Q: What does r2SCAN give for Hg3ZnSe4 (R3m)?
A: The lowest zone-centre optic mode frequency (negative when imaginary) is 17.32 1/cm.

Task: estimate the vdW-DF3-opt1 result for rhombohedral IrRbS2 (R-3m, No. 166).
Answer: calculated bandgap 1.1 eV

Q: What does r2SCAN give for In3GaAs2P2 (Pmm2)?
A: The average volume per atom is 26 Å^3/atom.

Task: estimate the r2SCAN result for NiAs-type TiAs (P6_3/mmc, No. 194) (at 4 GPa).
Answer: average volume per atom 17 Å^3/atom

Q: What does LDA (VWN) give for NaInO2 (R3m)?
A: The calculated bandgap is 1.8 eV.
Measurements on NaInO2 (rhombohedral delafossite, R-3m) find a band gap of 3.9 eV (powder, diffuse reflectance spectroscopy).

Task: estimate the HSE06 result for trigonal Ga2Li2ScCa (P-3m1, No. 164) (on the lattice of CaScCu2Ga2).
Answer: calculated bandgap 0.0 eV

Task: estimate the PET-OMAD-S+D3(BJ) (machine-learned potential) result for orthorhombic Cd3Zn2SSe4 (Imm2, No. 44) (-0.75% biaxial strain in the (001) plane).
Answer: E(ε) − E(0) 0.441 meV atom⁻¹ and avg. in-plane stress (+ = tension) -0.396 GPa

Task: estimate the r2SCAN result for ZrHfRu (I4mm).
Answer: DOS within ~0.2 eV of EF 0.916 states/eV per atom, mean carrier speed at the Fermi energy 3.422 10⁵ m/s, ħω_p (directional average) 4.470 eV, ωp (basal plane) 5.020 eV, bare c-axis plasma frequency ωp,c 3.090 eV and directionally averaged resistivity–mean free path product 10.28 10⁻¹⁶ Ω m²

Task: estimate the r2SCAN result for cubic PdNiMg2 (Fm-3m, No. 225).
Answer: calculated density 6.027 g/cc, avg. NN distance rNN 2.674 Å, a-axis lattice constant 6.176 Å and average nearest-neighbor distance at the 8-coordinate Pd site 2.674 Å

Q: What does PBEsol give for CdHg2Zn2S5 (I-4m2)?
A: The harmonic average of the effective mass of holes over crystal directions is 0.189 mₑ, the GH is 21.58 GPa, the VRH Young's modulus is 58.47 GPa, the C11 is 101.5 GPa and the C12 is 38.74 GPa.

Task: estimate the r2SCAN result for cubic PbSr3S (Pm-3m, No. 221).
Answer: largest normal-mode wavenumber at the simulation cell's Brillouin-zone center 281.9 1/cm

Task: estimate the PBEsol result for tetragonal AlGaSrS4 (P4/nbm, No. 125).
Answer: lowest zone-centre optic mode frequency (negative when imaginary) 58.13 1/cm, mean high-frequency relative permittivity 5.211, static refractive index n(0) averaged over directions 2.283 and double refraction (ne − no) 0.203

Q: What does mBEEF give for monoclinic Cd2Cu2Ba2S5 (C2/m, No. 12) (remark: doubtful: it includes the strain energy of another functional's geometry)?
A: The ΔHf is -1.2 eV per atom.

Q: What does HSE06 give for orthorhombic Sn3Rh5 (Cmmm, No. 65)?
A: The calculated bandgap is 0.0 eV.

Q: What does r2SCAN give for triclinic Mo2YLa5O12 (P1, No. 1) (remark: not the ground state)?
A: The average bond length from La to its 6 closest atoms is 2.432 Å.

Q: What does r2SCAN give for hexagonal ordered Mg0.75Zn0.25O (P-6m2, No. 187) (+1.5% biaxial strain in the (0001) plane, other dimensions held)?
A: The avg. NN distance rNN is 2.037 Å, the shortest center-to-vertex distance in the Mg coordination polyhedron is 2.037 Å and the maximum first-shell bond length around magnesium is 2.110 Å.